Simulation summary

- K2HgSeTe (P21/m), Sb substituting for Se, 1 in 6: HSE calculated largest energy gap near the Fermi level 1.295 eV, calculated energy separation between the highest filled and lowest empty states 1.295 eV, total magnetic moment per cell 1 Bohr magnetons, largest local magnetic moment (spin contribution) 0.371 Bohr magnetons
- Na2PbMnCl6 (R3), Au substituting for Mn, 1 in 4: DD-RSH-CAM calculated largest energy gap near the Fermi level 2.777 eV, total magnetic moment per cell 16 Bohr magnetons, largest local magnetic moment (spin contribution) 4.678 Bohr magnetons
- Mg₃Cd₃Zn₂O₈ (C2/m), In substitutional on Zn, 1 out of 4: GGA-PBEsol calculated largest energy gap near the Fermi level 0.929 eV, calculated energy separation between the highest filled and lowest empty states 0.000 eV
- InGaP2 (P3m1), neutral Ga-on-P antisite (next to 1 Ga and 3 In), 36-atom cell: r²SCAN (remark: doubtful) calculated largest energy gap near the Fermi level 0.272 eV; vs observed: undoped Ga0.5In0.5P (alloy, F-43m): band gap 1.9 eV (298 K, direct, random alloy (disordered Ga/In))
- RbAu₂PSe₄ (I222), Sn substitutional on P, 1 out of 4: HSE calculated largest energy gap near the Fermi level 1.848 eV, calculated energy separation between the highest filled and lowest empty states 0.000 eV
- Sr₃Ga₃Ge₂TaO₁₄ (P321), neutral Ge vacancy, 46-atom supercell: HSE (remark: doubtful) calculated largest energy gap near the Fermi level 1.822 eV
- corundum-type In₂O₃, H substitutional on O, 1 out of 24: DFT-LDA calculated largest energy gap near the Fermi level 1.465 eV, calculated energy separation between the highest filled and lowest empty states 0.000 eV; vs observed: undoped In2O3 (corundum (α), R-3c): optical gap 3.7 eV
- MgScInS₄ (Imma), Cl substitutional on S (next to 1 In, 1 Mg and 2 Sc), 1 out of 16: GGA-PBEsol calculated largest energy gap near the Fermi level 0.652 eV, calculated energy separation between the highest filled and lowest empty states 0.000 eV
- SiBiSe₃ (R3̄): r²SCAN+rVV10 calculated largest energy gap near the Fermi level 1.035 eV, calculated energy separation between the highest filled and lowest empty states 1.035 eV
- Na₂PSe₃ (Cmce): WC calculated largest energy gap near the Fermi level 1.732 eV, calculated energy separation between the highest filled and lowest empty states 1.732 eV
- GeSi₁₁ (R3): GFN1-xTB (tight binding) calculated largest energy gap near the Fermi level 0.433 eV, calculated energy separation between the highest filled and lowest empty states 0.433 eV
- CsCrTe2 (R3m), neutral Te vacancy (site 1 of 2), 28-atom cell: HSEsol calculated largest energy gap near the Fermi level 0.505 eV, calculated energy separation between the highest filled and lowest empty states 0.000 eV, total magnetic moment per cell 23 Bohr magnetons, largest local magnetic moment (spin contribution) 3.711 Bohr magnetons
- gamma-GaSe, W substitutional on Se (site 1 of 2), 1 out of 14: HSEsol (remark: doubtful: the moment doesn't fit the electron count, so bands are partly filled on this k-mesh) calculated largest energy gap near the Fermi level 0.849 eV, calculated energy separation between the highest filled and lowest empty states 0.000 eV, total magnetic moment per cell 2.25 Bohr magnetons, largest local magnetic moment (spin contribution) 1.784 Bohr magnetons; vs observed: undoped GaSe (R3m): band gap 2.01 eV (295 K, photoluminescence peak)
- CaGe2O5 (P-1), Ru substituting for Ge (site 3 of 3), 1 in 8: CAM-B3LYP calculated largest energy gap near the Fermi level 6.296 eV, calculated energy separation between the highest filled and lowest empty states 6.296 eV
- InSbS (C2/m), Te substitutional on S, 1 out of 12: B1WC calculated largest energy gap near the Fermi level 1.736 eV, calculated energy separation between the highest filled and lowest empty states 1.736 eV
- Hf₂Pt₂S₃Se₅, 2D sheet: HISS calculated largest energy gap near the Fermi level 1.642 eV, calculated energy separation between the highest filled and lowest empty states 1.642 eV